First-principles data

Br5CoCs6Se2 (#119) was studied in DFT (r2SCAN), where its volume equals 36.4 Å³ per atom.
CoF3·2H2O (C2/m) was studied in r2SCAN+rVV10, where its energy of formation equals -1.53 eV per atom.
Br6Hg3Te (#1) was studied in r2SCAN+rVV10, where its energy above competing phases equals 36 meV/atom.
Au3Gd3Sb4 (#220) was studied in r2SCAN+rVV10, where its density equals 10.59 g/cm³, its energy above competing phases equals -56 meV/atom and its cohesive energy equals 4.48 eV/atom.
IScTe (#59) was studied in r2SCAN+rVV10, where its volume equals 33.6 Å³ per atom.
CuBS (R3m) was studied in DFT-PBE, where its energy of formation equals 0.11 eV per atom.
Within rev-vdW-DF2, copper(I) telluride (Cu2Te) (#225) is found to have a volume of 19.3 Å³ per atom.
Within DFT (r2SCAN), Au2Ho (#139) (remark: 4f moments left out) is found to have a net moment of 0.00 μB per atom.
Within DFT (r2SCAN), BaIn2Pt (#63) is found to have a bulk modulus of 51 GPa.
Within r2SCAN+U fit to orders, Ca3FeO4 (R-3m) (transition: Curie) is found to have a Curie-Weiss temperature by the fit to orders of 89 K and a magnon bandwidth by the fit to orders of 17 meV.
Within r2SCAN+D4, RhIr2Te3Cl3 (Cmc21) is found to have a density of 7.57 g/cm³ and an energy above competing phases of 40 meV/atom.
LiNiO2 (P-1) was studied in hybrid DFT (HSE06), where its band gap by HSE06 equals 1.50 eV. Experiment gives LiNiO2 (R-3m) a band gap of 0.4 eV (powder).
MgS2Yb (#123) was studied in DFT (r2SCAN), where its net moment equals 0.00 μB per atom.
BrClSn (#62) was studied in DD-r2SCANH with spin-orbit coupling, where its calculated band gap equals 3.93 eV.
Within PBE0, potassium trifluoromethoxide (KCOF3) (#62) is found to have a calculated band gap of 8.96 eV.
MnVSe2 (R3m) (transition: Néel) was studied in r2SCAN fit to orders, where its Curie-Weiss temperature by the fit to orders equals -1193 K.
LaMn4Sn2 (Cmmm) was studied in DFT (r2SCAN), where its net moment equals 0.00 μB per atom.
B2Co3Sc (#191) was studied in DFT-PBE, where its bulk modulus equals 224 GPa.
rhombohedral nickel selenide was studied in DFT (r2SCAN), where its energy of formation equals -0.34 eV per atom. When NiSe (phase not stated) is measured, the formation enthalpy is -14.7 kcal/mol, or -0.319 eV/atom (precipitated).
Within r2SCAN+rVV10, Cs2F6LiY (#225) is found to have an energy of formation of -3.65 eV per atom.
ClEu6I2N3 (#164) was studied in DFT (r2SCAN), where its bulk modulus equals 54 GPa.
B1 zirconium nitride was studied in the RPA on formation and cohesion (on PBE's orbitals), where its formation energy by the RPA equals -1.83 eV per atom and its cohesive energy by the RPA equals 7.18 eV per atom. Measurements on it find a formation enthalpy of -87 kcal/mol (298 K) and a cohesive energy of 335 kcal/mol.
CsHgCl3 (I4/mcm) was studied in hybrid DFT (HSE06), where its calculated band gap equals 1.36 eV.
Within r2SCAN+rVV10, As2HgK4 (#166) is found to have an energy of formation of -0.55 eV per atom.